Calculations on Sr3Sc4O9 (No. 146) with DFT-r2SCAN yield a r2SCAN-calculated ε_inf of 4.01. With DFT-r2SCAN, we obtain for Y2Ir9B6 (No. 166) a ρ_calc of 13.96 g/cc, a signed distance to the hull of all other phases (positive above) of 14 meV atom⁻¹, an E_coh per atom of 7.08 eV/atom and a total density of states (TDOS) at EF of 0.18 per eV per atom. With DFT-r2SCAN, we obtain for ZnSc2Se4 (Fd-3m) a G of 30 GPa and a Young's modulus of elasticity of 78 GPa. Calculations on EuGd2Te4 (No. 62) with DFT-r2SCAN yield a G of 19 GPa and a Young's modulus of elasticity of 49 GPa. Calculations on a (103)-oriented ScMn2Pd9 surface (No. 123) with DFT-r2SCAN yield a surface energy per unit area of 1.8 J m⁻². Calculations on a (210)-oriented ScHf4TaGe4 surface (No. 83) with DFT-r2SCAN yield a surface energy per unit area of 1.9 J m⁻². Calculations on AuCu3-type LaPd3 with DFT-r2SCAN yield a V/N of 19 Å³/atom. When it is measured, the volume is 18.89 Å³/atom (diffraction). With Ziman's formula (on r2SCAN's electron-phonon coupling, with PBEsol's spin-orbit correction), we obtain for ordered Hf0.5Zr0.5N (No. 123) a phonon-limited TCR at room temperature (r2SCAN, including any SOC correction) of 0.411 % per K. With DFT-r2SCAN, we obtain for hcp Hf (P63/mmc) a magnetic moment of 0.0 Bohr magnetons per atom. Calculations on a (201)-oriented Ca3MgTe4 surface (No. 65) with r2SCAN+rVV10 yield a surface energy per unit area of 0.4 J m⁻². Calculations on ordered In0.75Ga0.25Sb (No. 121) with Boltzmann equation in r2SCAN+rVV10 yield an off-diagonal share of the lattice thermal conductivity at room temperature from r2SCAN Boltzmann transport of 0.75 %, a ratio of maximum to minimum directional lattice thermal conductivity at room temperature from the Boltzmann transport equation with the r2SCAN functional of 1.10, a r2SCAN BTE phonon thermal conductivity κph in the direction of poorest heat conduction at room temperature of 10.84 W m⁻¹ K⁻¹, a r2SCAN Boltzmann-equation mean phonon linewidth relative to frequency at room temperature of 0.90 % and an isotropically averaged lattice contribution to the thermal conductivity at room temperature (vdW-corrected r2SCAN) of 11.6 W m⁻¹ K⁻¹. Calculations on BiScTe3 (R3m) with DFT-HSE06 yield a calculated direct gap Eg^dir of 1.34 eV. Calculations on a (110)-oriented Rh2ZrSi surface (No. 62) with DFT-r2SCAN yield a surface energy per unit area of 2.0 J m⁻². Calculations on LaRhAl6 (P4/mmm) with DFT-r2SCAN yield a root mean square Fermi velocity of 7.40 10⁵ m/s, a plasma energy along the a direction of 4.81 eV, a Drude plasma frequency for E ∥ b of 4.81 eV and a ħω_p,c of 3.85 eV. Calculations on HoMn6Sn6 (No. 191) with DFT-r2SCAN yield a formation enthalpy of -0.2 eV/atom. With ensemble Monte Carlo (on r2SCAN's valleys corrected by HSE06), we obtain for gamma-Mg2GeO4 a transient electron drift velocity averaged over the initial 50 nm at 300 kV/cm of 1.65 10⁷ cm/s and an electron drift velocity vd at E = 300 kV/cm of 1.70 10⁷ cm/s. With isotropic Eliashberg theory in PBEsol, we obtain for Mg2TiIn4 (No. 139) an isotropic Migdal–Eliashberg critical temperature of 0.0 K. Calculations on ScZnIn (P-62m) with DFT-r2SCAN yield a formation enthalpy of -0.4 eV/atom. With DFT-r2SCAN, we obtain for Pd8Ge2Si (C2/m) a bulk resistivity at room temperature of 19 uOhm cm. Calculations on Ba4SnSb (I4mm) with r2SCAN, for the best-conducting or the mean polarisation (remark: above a zero of ε1 at 0.54 eV that is too damped to count) yield an energy ħω_pl of the lowest plasma resonance (highest-conductivity or mean polarisation) of 8.73 eV. With r2SCAN+rVV10, we obtain for Tm5Hg2Te2 (No. 64) (remark: 4f moments left out) a magnetic moment of 0.1 Bohr magnetons per atom. Calculations on Ca3WO6 (No. 148) with r2SCAN+rVV10 yield a formation enthalpy of -3.1 eV/atom. As measured, Ca3WO6 (P21/c) has a formation enthalpy of -2930 kJ/mol (298 K, thermochemical tables). With r2SCAN+rVV10, we obtain for CoPd2Te2 (No. 72) a magnetic moment of 0.0 Bohr magnetons per atom. With DFT-PBEsol, we obtain for RuSi2 (Cmce) a bulk elastic modulus of 200 GPa. With DFT-r2SCAN, we obtain for Sc4BSe3 (Cmmm) a r2SCAN λ⟨ω²⟩ with spin-orbit correction where applied of 237 meV² and a logarithmic moment ω_log of the Eliashberg spectral function at the r2SCAN level, after any spin-orbit correction of 25.2 meV. Calculations on ZrTe (P-6m2) with r2SCAN+rVV10 yield a V/N of 24 Å³/atom. When ZrTe (P-6m2) is measured, the volume is 23.63 Å³/atom (diffraction). Calculations on NpRh8 (No. 139) with DFT-r2SCAN yield a ρ_calc of 13.29 g/cc, a signed distance to the hull of all other phases (positive above) of 60 meV atom⁻¹, an E_coh per atom of 5.51 eV/atom and a total density of states (TDOS) at EF of 1.15 per eV per atom. With DFT-r2SCAN, we obtain for SrAs2P (No. 12) a calculated bandgap energy of 0.0 eV. With DFT-r2SCAN, we obtain for Zr3In (No. 221) a magnetic moment of 0.0 Bohr magnetons per atom. Calculations on HfTaRe (No. 74) with DFT-r2SCAN yield a G of 96 GPa and a Young's modulus of elasticity of 251 GPa. Calculations on ordered Hg0.5Cd0.5O (No. 12) with DFT-HSE06 yield a calculated direct gap Eg^dir of 1.96 eV and a calculated Eg (with SOC) of 1.98 eV. Calculations on In5P3S3 (No. 25) with DFT-HSE06 yield an electron Fermi-surface complexity factor calculated with the HSE06 hybrid functional of 0.9, a HSE06 electron effective mass along the lightest direction of 0.15 m_e, a maximum eigenvalue of the electron effective mass tensor at the HSE06 level of 0.18 m_e, a minimum same-k energy spacing from the lowest conduction band to the next near the conduction band minimum in HSE06 of 1.1 eV, an assured HSE06 conduction-band complexity factor of 0.9 and an assured HSE06 electron DOS effective mass of 0.16 m_e.